Computed values

Experimentally, Rh2Sb (Pnma) has a volume of 15.89 Å³/atom (diffraction). According to vdW-DF-cx, Rh2Sb (Fm-3m) has an atomic volume of 18.3 A^3/atom.